Computed values

We ran GGA-PBE on DyMn4Al8 in I4/mmm and found that its formation energy is -0.35 eV/atom.

In the lab, ZrSiO4 (amorphous) shows a band gap of 6.0 eV. When ZrSiO4 in Cmmm is calculated with GW (G₀W₀@PBE), the theoretical energy gap is 3.21 eV.

When a 2D slab of BO2N is calculated with PBE0@PBE, the theoretical energy gap is 3.19 eV.

We ran MACE-MPA-0 (machine-learned potential) on Ti6BSi2 in P-62m (-0.8% biaxial strain in the (0001) plane) and found that its total energy per atom referenced to zero strain is 1.558 meV/atom and its average in-plane stress (σxx + σyy)/2 (tensile > 0) is -2.142 GPa.

We ran GGA-PBE on ordered MnS0.5Te0.5 in Pm (-0.75% uniaxial strain along [100]) and found that its V/N is 25.3 Å³/atom.

We ran rev-vdW-DF2 on WNbSe2Te2 in P3m1 (+1.6% biaxial strain in the (0001) plane, other dimensions held) (remark: doubtful) and found that its density of electronic states g(E) within roughly 0.4 eV on either side of the Fermi level is 0.477 states/eV per atom.

When ordered Cd0.5Zn0.5Ga2O4 in F-43m is calculated with MACE-MPA-0+D3(BJ) (machine-learned potential) (remark: without LO-TO splitting), the maximum zone-center phonon frequency (no LO-TO splitting) is 719 cm^-1.

As measured, Si (Fd-3m) has a highest zone-centre phonon of 520 cm⁻¹ (diamond cubic, single crystal, micro-Raman). We ran GFN1-xTB (tight binding) on diamond cubic Si in Fd-3m (remark: without LO-TO splitting) and found that its maximum zone-center phonon frequency (no LO-TO splitting) is 440 cm^-1.

We ran PBE+D3(BJ) on BeHgCdTe3 in P3m1 (+1.5% uniaxial strain along [1-100]) and found that its V/N is 30.5 Å³/atom.

We ran mBJ on ordered SnS1.75Se0.25 in R3m and found that its theoretical energy gap is 1.75 eV.

When NiO (Fm-3m) is measured, the volume is 9.12 Å³/atom (diffraction). When NiO in Fm-3m is calculated with GGA-PBE (remark: not the ground state), the V/N is 9.5 Å³/atom.

Measurements on unstrained MgF2 (P42/mnm) find an optical gap of 11.8 eV (single crystal, approximate one-photon absorption edge). When fluorite-type MgF2 (-3% uniaxial strain along [110], other dimensions held) is calculated with rSCAN, the theoretical energy gap is 7.55 eV.

When PtCo (P4/mmm) is measured, the volume is 13.34 Å³/atom (diffraction). We ran GGA-PBEsol on PtCo in P63/mmc and found that its V/N is 13.1 Å³/atom.

When GeSiO4 in P63 (+3% uniaxial strain along [0001]) is calculated with PET-OMAD-S (machine-learned potential), the V/N is 16.8 Å³/atom.

We ran PET-OMAD-S (machine-learned potential) on YScAuGa in P-42m and found that its ω_max(Γ) of the simulation cell is 219.1 cm^-1 and its energy relative to the ordered F-43m structure is -1.735 meV/atom.

When TaBiBr8 in P2/m is calculated with PBE+D3(BJ), the formation energy is -0.98 eV/atom.